Simulation summary

formula & symmetry & case & measured & method & remark & result \\
\hline
trigonal Al$_5$AsGaP$_5$ & No. 156 & (0001) biaxial strain, ε = -1.2% & - & DFT-PBEsol & - & cell volume per atom 20 A^3/atom \\
tetragonal Bi$_2$O$_3$ (bismuth oxide) & No. 114 & - & band gap = 2.58 eV (β, tetragonal) & sX-LDA & - & computed direct band gap 2.390 eV; optical transition energy (median) 6.456 eV \\
monoclinic CoCu$_5$ & No. 12 & - & - & EAM (force field) & without LO-TO splitting & ω$_{max}$(Γ) 287 cm-1 \\
tetragonal CuAs$_2$O$_4$ (copper(II) metaarsenite) & No. 135 & (110) biaxial strain, ε = -0.75% & - & rev-vdW-DF2 & - & maximum spin magnetic moment on a single atom 0.607 μB; E$_{strained}$ − E$_{unstrained}$ 0.750 meV atom⁻¹; ⟨σ$_∥$⟩ (tension positive) -0.863 GPa \\
rhombohedral Be$_2$HgSe$_5$Zn$_2$ & No. 160 & - & - & SevenNet-l3i5 (machine-learned potential) & - & bulk modulus 55 GPa \\
monoclinic LuMnOTe$_2$ & No. 12 & - & - & DFT-PBEsol & doubtful & lattice constant c 9.292 Å \\
monoclinic ordered MnP$_{0.25}$As$_{0.75}$ & No. 6 & ε_[001] = +2.4%, uniaxial & - & DFT-PBEsol & - & a 5.306 Å; unit-cell parameter b 3.267 Å; lattice constant c 6.066 Å; density ρ 7.508 g/cm³; mean NN distance 2.314 Å; minimum distance from P to its nearest neighbors 2.243 Å \\
triclinic C$_{17}$H$_{15}$NO$_4$ & No. 1 & - & volume = 10.02 Å³/atom (293 K, diffraction) & rVV10 & doubtful: the cell isn't fully relaxed & cell volume per atom 9 A^3/atom \\
trigonal BrFeKO$_6$ & No. 149 & P = 5 GPa & - & B1WC & - & maximum spin magnetic moment on a single atom 1.776 μB \\
trigonal Cd$_2$O$_3$Sn & No. 164 & - & - & DFT-PBEsol & - & cell volume per atom 14 A^3/atom \\
triclinic copper tungstate & - & P = 6 GPa & CuWO4 (P-1): optical gap = 2.3 eV (from a fit that assumes an indirect gap, at room temperature, by optical absorption, on a single crystal) & DFT (r2SCAN) & - & computed E$_{gap}$ 0.0 eV \\
AuVS2 & R-3m & - & - & v2-sregTM & - & DOS within ~0.2 eV of E$_F$ 0.514 states/eV per atom; Fermi-surface average of v$_F$ 3.303 10⁵ m/s \\